Computed values

We ran PBEsol on Ge6O [P-31m] (at 10 GPa) (remark: doubtful) and found that its lattice constant c is 4.618 Å. We ran LDA on cubic SrTiO3 [Pm-3m] (+2.4% uniaxial strain along [111], other dimensions held) and found that its mean nearest-neighbour distance is 2.103 Å, its minimum first-shell distance around O is 1.946 Å and its maximum distance from O to its first-shell neighbors is 1.946 Å. When Al2SeS [No. 156] ((0001) plane strained biaxially by +1.6%) is calculated with HSE06, the calculated VBM–CBM gap is 1.9 eV. When LiInO2 [I41/amd] is calculated with PET-OMAD-S (machine-learned potential), the cell volume per atom is 11 Å^3/atom. We ran PBEsol on NbOF2 [P4/mmm] and found that its volumetric mass density is 3.852 g cm⁻³, its mean nearest-neighbour distance is 1.975 Å, its lattice parameter a is 4.061 Å, its lattice constant c is 3.839 Å and its average O-site bond length (2 nearest neighbors) is 1.920 Å. When Hf3Co3Ge2Si [No. 174] (using the Ti3Co3Ge2Si cell parameters) is calculated with PBEsol, the density of states within about 0.2 eV of the Fermi energy is 0.599 states/eV per atom. When MgTe3 [No. 113] ((001) plane strained biaxially by -2%) is calculated with mBJ, the calculated VBM–CBM gap is 0.9 eV. We ran PBE0@PBE on Ga2AlSb3 [No. 8] and found that its calculated minimum direct band gap is 1.195 eV. When Ga3AlN4 [No. 156] is calculated with PBEsol, the cell volume per atom is 11 Å^3/atom. When Al3InN4 [No. 139] is calculated with LDA (remark: doubtful), the harmonic mean of the directional hole effective masses is 0.461 m_e. We ran r2SCAN on 4H-GeC ((0001) plane strained biaxially by -1%) and found that its lattice parameter a is 3.195 Å, its lattice constant c is 10.60 Å, its volumetric mass density is 5.998 g cm⁻³, its mean nearest-neighbour distance is 1.962 Å, its minimum first-shell distance around C is 1.962 Å and its maximum distance from C to its first-shell neighbors is 1.986 Å. When ScAlN2 [No. 123] ((110) plane strained biaxially by -1%) is calculated with r2SCANh, the calculated VBM–CBM gap is 1.8 eV. When Ge2SbBiS5 [No. 156] is calculated with rev-vdW-DF2 (remark: doubtful), the harmonic mean of the directional hole effective masses is 0.385 m_e. We ran PBE+D3(BJ) on W2S3Se [No. 31] and found that its cell volume per atom is 18 Å^3/atom. We ran PBEsol on In2GaAl2As5 [No. 160] and found that its cell volume per atom is 25 Å^3/atom. When Y2Sc3N5 [No. 12] ((001) plane strained biaxially by +1.5%) is calculated with PBEsol, the strain energy E_s is 6.964 meV per atom and the average in-plane stress (tensile positive) is 5.982 GPa. We ran PET-OMat-S (machine-learned potential) on Ti6C5N [C2/m] and found that its cell volume per atom is 10 Å^3/atom. We ran LDA on zinc-blende TiC [F-43m] and found that its cell volume per atom is 13 Å^3/atom. Measurements on TiC (Fm-3m) find a volume of 10.13 Å³/atom (diffraction). When Sc2Ge2Se5 [No. 164] is calculated with PBEsol, the calculated minimum direct band gap is 0.711 eV. When Hf3NbN4 [No. 12] ((010) plane strained biaxially by +2.4%) is calculated with PET-OMat-S (machine-learned potential), the cell volume per atom is 12 Å^3/atom. We ran LDA on Co4Al3Fe [P4/mmm] (+1% biaxial strain in the (100) plane) and found that its density of states within about 0.2 eV of the Fermi energy is 0.411 states/eV per atom, its electron spin polarization in an energy window around E_F is 40.82 % and its maximum local spin moment is 2.832 μB. When TiMoN2 [No. 187] (-2.4% strain applied along the [1-100] axis) is calculated with PBE, the density of states within about 0.2 eV of the Fermi energy is 0.558 states/eV per atom, the avg. Fermi velocity v_F is 2.501 10⁵ m/s, the strain energy E_s is 7.882 meV per atom and the uniaxial stress (tension positive) is -10.81 GPa. We ran WC on FePdNi2 [R3m] (-2% uniaxial strain along [0001]) and found that its density of states within about 0.2 eV of the Fermi energy is 1.256 states/eV per atom, its avg. Fermi velocity v_F is 2.492 10⁵ m/s, its electron spin polarization in an energy window around E_F is -72.22 % and its maximum local spin moment is 2.836 μB. When Pb2CdSe3 [No. 164] is calculated with r2SCAN, the compression modulus is 57 GPa. We ran r2SCAN+SOC on RbGaCuP2 [No. 115] and found that its calculated VBM–CBM gap is 0.0 eV. When Ti3Sn [No. 225] is calculated with r2SCAN, the softest optical mode frequency at q = 0 (negative if unstable) is 165.6 cm^-1. We ran PBEsol on Ca2Cl3Br [No. 187] and found that its compression modulus is 27 GPa. We ran MACE-MPA-0 (machine-learned potential) on NbZrVN3 [No. 42] and found that its cell volume per atom is 11 Å^3/atom. We ran PBEsol on SrPbRu2O6 [No. 38] ((001) plane strained biaxially by +1.6%) and found that its density of states within about 0.2 eV of the Fermi energy is 0.534 states/eV per atom, its strain energy E_s is 5.894 meV per atom and its average in-plane stress (tensile positive) is 5.122 GPa. When CuAl3 [No. 123] is calculated with r2SCAN, the cell volume per atom is 15 Å^3/atom. We ran PBE on HfZrTi2S8 [Pm] and found that its conduction-band effective mass is 0.48 m_e. We ran revPBE on LaAs [No. 225] (using the LaP cell parameters) (remark: doubtful) and found that its density of states within about 0.2 eV of the Fermi energy is 0.110 states/eV per atom.